Calculated properties

Task: estimate the DFT-LDA result for AuPF6 (F-43m, No. 216).
Answer: CBM effective mass 0.51 m_0

Task: estimate the rev-vdW-DF2 result for Ca2SnI6 (R-3m).
Answer: volume per atom 40 Å³ per atom

Q: What does BLYP give for ordered Mg0.5Cd0.5S (P4/mmm, No. 123) (at 6 GPa)?
A: The theoretical bandgap is 0.2 eV.

Q: What does PET-OMat-S (machine-learned potential) give for Pd6MnTa (P4/mmm, No. 123)?
A: The bulk modulus B is 167 GPa.

Q: What does MACE-MPA-0 (machine-learned potential) give for AlLi2Ba (Cmcm, No. 63)?
A: The lowest optical phonon frequency at Γ (imaginary shown as negative) is 40.70 cm^-1.

Task: estimate the PET-OMAD-S+D3(BJ) (machine-learned potential) result for Sb4Se3 (R-3m) (+3% biaxial strain in the (0001) plane).
Answer: volume per atom 26 Å³ per atom

Q: What does Stillinger-Weber (force field) give for ordered Cd0.6Hg0.4S0.6Te0.4 (I-4m2, No. 119) (-1.2% uniaxial strain along [001])?
A: The volume per atom is 28 Å³ per atom.

Q: What does SG4 give for In2Cu9Ge (I4/mmm, No. 139) (I4/mmm order with 56% unlike pairs) (remark: doubtful: it includes the strain energy of another functional's geometry)?
A: The E_f is 0.0 eV/atom.

Q: What does DFT (r2SCAN) give for AlPdCaGe (R3m, No. 160)?
A: The near-Fermi-level density of states (DOS, window half-width ≈ 0.2 eV) is 0.507 states/eV per atom and the Fermi velocity averaged over the Fermi surface is 5.194 10⁵ m/s.

Task: estimate the PET-OMat-S (machine-learned potential) result for BiCu3Se4 (I-42m, No. 121).
Answer: E_f -0.2 eV/atom

Q: What does DFT (PBEsol) give for BeMg2SSe2 (Imm2)?
A: The shear modulus (VRH average) is 21.01 GPa, the Hill-averaged Young's modulus is 56.46 GPa, the isotropic Poisson ratio (VRH) is 0.343, the longitudinal acoustic velocity (polycrystalline average) is 5.273 km/s and the speed of sound (shear waves, polycrystal) is 2.575 km/s.

Task: estimate the DFT (PBEsol) result for Al6Ag5 (Immm, No. 71) (at 4.5 GPa).
Answer: volume per atom 16 Å³ per atom

Task: estimate the rev-vdW-DF2 result for C6H4ClNO (P21, No. 4) (+2% biaxial strain in the (100) plane) (remark: doubtful).
Answer: CBM effective mass 3.95 m_0

Task: estimate the SCAN result for CaBiSbB2O7 (R3).
Answer: CBM effective mass 0.58 m_0

Q: What does DFT (PBEsol) give for Pt3Ir4 (Imm2, No. 44)?
A: The ρ is 22.19 g/cm^3, the mean nearest-neighbour (NN) spacing is 2.700 Å, the unit-cell edge length a is 2.737 Å, the b-axis lattice constant is 3.856 Å, the lattice constant c is 19.20 Å and the mean distance d_avg of the 12 nearest atoms from the Ir site is 2.728 Å.

Task: estimate the PBEsol+DMFT result for γ-Ti3O5 (C2/c, No. 15) (-3.6% uniaxial strain along [100], other dimensions held).
Answer: largest long-lived d-shell local moment in the paramagnetic state 0.389 μ_B, max. d-shell μ_inst 1.338 μ_B and ratio of the quasiparticle effective mass to the band mass 1.509

Task: estimate the HSE03 result for ordered ScBiTe0.5Se0.5 (P4mm, No. 99) (+2% biaxial strain in the (100) plane).
Answer: ΔE vs. the undeformed cell 5.333 meV atom⁻¹ and ⟨σ_∥⟩ (tension positive) 1.429 GPa

As measured, HgCl2 (Pnma) has a volume of 27.37 Å³/atom (diffraction).
Q: What does r2SCAN+D3(BJ) give for HgCl2 (Fm-3m, No. 225)?
A: The volume per atom is 24 Å³ per atom.

Task: estimate the DFT (PBEsol) result for La2S2HF (Ama2, No. 40).
Answer: static k value 17

Task: estimate the DFT (r2SCAN) result for TiRb2BrCl5 (I4mm, No. 107) (+1.5% uniaxial strain along [110]).
Answer: volume per atom 29 Å³ per atom

Q: What does DFT (r2SCAN) give for ScYSb (I4/mmm, No. 139)?
A: The lowest optical phonon frequency at Γ (imaginary shown as negative) is 84.48 cm^-1.

Task: estimate the hybrid DFT (HSE06) result for Co5Al4 (I4/mmm, No. 139) (on the lattice of Fe4Co5).
Answer: magnetic moment per atom 0.8 μB per atom

Q: What does N12-SX give for Bi2PbTe2Se2 (P2/m, No. 10) (-1.5% uniaxial strain along [100])?
A: The theoretical bandgap is 0.7 eV.

Q: What does PET-OMAD-S (machine-learned potential) give for AuBa2LiAs2 (P-6m2, No. 187) (remark: without LO-TO splitting)?
A: The ω_max(Γ) is 342 cm^-1.